Simulation summary

trigonal Ge$_{3}$Si$_{2}$C [P3m1], at a pressure of 8 GPa by r2SCAN => lattice constant a 3.594 Å, lattice constant c 18.14 Å, density 4.681 g/cm³, mean distance to the nearest neighbour 2.144 Å, shortest distance from Si to its first shell of neighbours 1.891 Å, longest distance from Si to its first shell of neighbours 2.356 Å
CoPtNi2Si4 [I4mm], -1.2% biaxial strain in the (001) plane by r2SCAN => volume 11.9 Å³ per atom
PbCd3Se2S2 [P1], P1 order with 50% unlike pairs by r2SCAN (remark: doubtful: it includes the strain energy of another functional's geometry) => formation energy -0.66 eV per atom
monoclinic BaWN$_{3}$ [C2/m] by r2SCAN => calculated smallest direct gap 1.467 eV
monoclinic Ta$_{2}$Co$_{7}$ [C2/m], in the Hf$_{2}$Co$_{7}$ lattice by HSE06 (remark: doubtful: it relaxed to a cell whose proportions differ from the given one's by over 8%) => density of states within about 0.2 eV of the Fermi level 0.402 states/eV per atom, spin polarisation near the Fermi level 2.16 %, largest spin moment on one atom 2.101 μB
orthorhombic In$_{7}$Pb$_{5}$ [Pmm2], ε$_{biax}$ = +1.5% in the (001) plane by HISS => density of states within about 0.4 eV of the Fermi level 0.414 states/eV per atom, mean in-plane stress, positive in tension 0.560 GPa
orthorhombic Bi$_{2}$TeO$_{6}$ [Cmce] by MACE-MPA-0+D3(BJ) (machine-learned potential) => volume 13.8 Å³ per atom
zinc metasilicate ilmenite, ε$_{biax}$ = +1% in the (10$\bar{1}$0) plane by HSE06 => volume 9.1 Å³ per atom; vs experiment: unstrained ZnSiO3 (C2/c): volume = 11.05 Å³/atom (diffraction)
tetragonal FePt$_{3}$Ni$_{12}$ [P4/mmm] by MACE-MPA-0 (machine-learned potential) => volume 12.0 Å³ per atom
rhombohedral BaSrZr$_{2}$O$_{6}$ [R3m] by SevenNet-0 (machine-learned potential) => volume 15.2 Å³ per atom
monoclinic C$_{2}$H$_{6}$Cd [P2$_{1}$/c], applied [010]–[100] shear of +6.75% by HSE06+D3 => calculated band gap 4.84 eV
PbZnTe2 [P3m1] by r2SCAN => electron effective mass 0.52 electron masses